First-principles data

scheelite-type BaWO4 in I41/a was studied in B3LYP, where its electronic dielectric constant equals 3.07, its frequency of the lowest Γ-point optical mode equals 67 1/cm and its max. Gamma-point phonon frequency (incl. LO/TO splitting) equals 937 1/cm.
the strontium magnesium nitride SrMg2N2 in P-3m1, No. 164 was studied in r2SCANh, where its electronic dielectric constant equals 5.08, its frequency of the lowest Γ-point optical mode equals 142 1/cm and its max. Gamma-point phonon frequency (incl. LO/TO splitting) equals 616 1/cm.
Ba3MgSb2O9 in P63/mmc was studied in r2SCANh, where its electronic dielectric constant equals 3.56, its frequency of the lowest Γ-point optical mode equals 57 1/cm and its max. Gamma-point phonon frequency (incl. LO/TO splitting) equals 783 1/cm.
Within r2SCANh, the potassium tantalum oxide K2Ta4O11 in R-3c, No. 167 is found to have an electronic dielectric constant of 4.61, a frequency of the lowest Γ-point optical mode of 64 1/cm and a max. Gamma-point phonon frequency (incl. LO/TO splitting) of 915 1/cm.
Within r2SCANh, the barium silver tin sulfide BaAg2SnS4 in I222, No. 23 is found to have an electronic dielectric constant of 5.58, a frequency of the lowest Γ-point optical mode of 47 1/cm and a max. Gamma-point phonon frequency (incl. LO/TO splitting) of 376 1/cm.
Within HSE06, on the structure from r2SCAN+U, Rh2O3(II)-type diiron trioxide is found to have an electronic dielectric constant of 6.39. Experiment gives Fe2O3 (R-3c) an electronic permittivity of 6.7 (single crystal, along c, infrared reflectivity).
perovskite lanthanum lutetium oxide was studied in HSEsol, where its electronic dielectric constant equals 4.12, its frequency of the lowest Γ-point optical mode equals 74 1/cm and its max. Gamma-point phonon frequency (incl. LO/TO splitting) equals 647 1/cm.
Within DFT-r2SCAN, the strontium calcium fluoride SrCaF4 in Cmc21, No. 36 is found to have an electronic dielectric constant of 2.14.
Within DFT-r2SCAN, silver tetracyanoborate in P-43m, No. 215 is found to have an electronic dielectric constant of 2.44, a frequency of the lowest Γ-point optical mode of 40 1/cm and a max. Gamma-point phonon frequency (incl. LO/TO splitting) of 2321 1/cm.
MgZn4Se5 in P3m1 was studied in DFT-HSE06, where its electronic dielectric constant equals 5.60, its frequency of the lowest Γ-point optical mode equals 20 1/cm and its max. Gamma-point phonon frequency (incl. LO/TO splitting) equals 338 1/cm.
Within HSE06, on the structure from r2SCAN+U, ZnCoSi2O6 in C2/c is found to have an electronic dielectric constant of 3.01.
Ca2MoO5 in C2 was studied in r2SCANh, where its electronic dielectric constant equals 3.40, its frequency of the lowest Γ-point optical mode equals 166 1/cm and its max. Gamma-point phonon frequency (incl. LO/TO splitting) equals 890 1/cm.
Within DFT-r2SCAN, scheelite-type strontium molybdate(VI) in I41/a, No. 88 is found to have an electronic dielectric constant of 3.46, a frequency of the lowest Γ-point optical mode of 96 1/cm and a max. Gamma-point phonon frequency (incl. LO/TO splitting) of 917 1/cm.
CaTe in F-43m was studied in DFT-r2SCAN, where its electronic dielectric constant equals 3.94.
Within PBEsol+U, on the structure from r2SCAN+U, brunogeierite (iron(II) orthogermanate) is found to have an electronic dielectric constant of 4.85.
Within DFT-r2SCAN, GaSI in I41/a, No. 88 is found to have an electronic dielectric constant of 4.61.
Sr2Si5N8 in Pmn21, No. 31 was studied in DFT-r2SCAN, where its electronic dielectric constant equals 4.27, its min. optical phonon freq. equals 50 1/cm, its max. Gamma-point phonon frequency (incl. LO/TO splitting) equals 1182 1/cm and its reciprocal effective permittivity for polarons (1/ε∞ − 1/ε0) equals 0.1539.
Within DFT-r2SCAN, the zirconium titanium oxide Zr2TiO6 in Pbcn, No. 60 is found to have an electronic dielectric constant of 5.41, a frequency of the lowest Γ-point optical mode of 71 1/cm, a max. Gamma-point phonon frequency (incl. LO/TO splitting) of 847 1/cm and an average polar-mode frequency ⟨ω⟩ of 128 1/cm.
the gallium aluminum oxide Ga2Al4O9 in C2/m, No. 12 was studied in r2SCANh, where its electronic dielectric constant equals 3.12, its frequency of the lowest Γ-point optical mode equals 136 1/cm and its max. Gamma-point phonon frequency (incl. LO/TO splitting) equals 904 1/cm.
Within DFT-r2SCAN, hexagonal lanthanum oxysulphide is found to have an electronic dielectric constant of 4.87, a frequency of the lowest Γ-point optical mode of 104 1/cm and a max. Gamma-point phonon frequency (incl. LO/TO splitting) of 522 1/cm. As measured, it has an electronic permittivity of 4.67.
Ge2VO6 in C2/c, No. 15 was studied in HSE06, on the structure from r2SCAN+U, where its electronic dielectric constant equals 3.76.
Within r2SCANh, ZrSi2O6 in C2/c, No. 15 is found to have an electronic dielectric constant of 2.86, a frequency of the lowest Γ-point optical mode of 79 1/cm and a max. Gamma-point phonon frequency (incl. LO/TO splitting) of 1226 1/cm.
Ca3Fe2Zr2SiO12 in I41/acd was studied in HSE06, on the structure from r2SCAN+U, where its electronic dielectric constant equals 3.75.
the sodium lithium indium phosphide Na2LiInP2 in Ibam, No. 72 was studied in DFT-HSE06, where its electronic dielectric constant equals 6.89, its frequency of the lowest Γ-point optical mode equals 59 1/cm and its max. Gamma-point phonon frequency (incl. LO/TO splitting) equals 415 1/cm.
Within PBEsol+U, the lithium niobium oxide LiNb2O5 in P-1, No. 2 is found to have an electronic dielectric constant of 5.69, a frequency of the lowest Γ-point optical mode of 95 1/cm and a max. Gamma-point phonon frequency (incl. LO/TO splitting) of 825 1/cm.
Within DFT-r2SCAN, GaGeO3 in P-31m, No. 162 is found to have an electronic dielectric constant of 3.73, a frequency of the lowest Γ-point optical mode of 143 1/cm and a max. Gamma-point phonon frequency (incl. LO/TO splitting) of 788 1/cm.
thorium oxide telluride in P4/nmm, No. 129 was studied in DFT-HSE06, where its electronic dielectric constant equals 7.48, its frequency of the lowest Γ-point optical mode equals 70 1/cm and its max. Gamma-point phonon frequency (incl. LO/TO splitting) equals 565 1/cm.
Gd5C2Cl9 in P21/c was studied in HSE06, on the structure from r2SCAN, where its electronic dielectric constant equals 3.79.
Bi2(SeO3)2(SeO4) in C2/c, No. 15 was studied in r2SCANh, where its electronic dielectric constant equals 3.82, its frequency of the lowest Γ-point optical mode equals 46 1/cm and its max. Gamma-point phonon frequency (incl. LO/TO splitting) equals 941 1/cm.
Ba2Cu(AsO4)2 in C2/m was studied in HSE06, on the structure from r2SCAN, where its electronic dielectric constant equals 2.81.
Within r2SCANh, Na2ZnGeO4 in Pc, No. 7 is found to have an electronic dielectric constant of 2.76, a frequency of the lowest Γ-point optical mode of 101 1/cm and a max. Gamma-point phonon frequency (incl. LO/TO splitting) of 813 1/cm.
Within DFT-r2SCAN, strontium yttrate in Pnma, No. 62 is found to have an electronic dielectric constant of 3.85, a frequency of the lowest Γ-point optical mode of 71 1/cm and a max. Gamma-point phonon frequency (incl. LO/TO splitting) of 628 1/cm.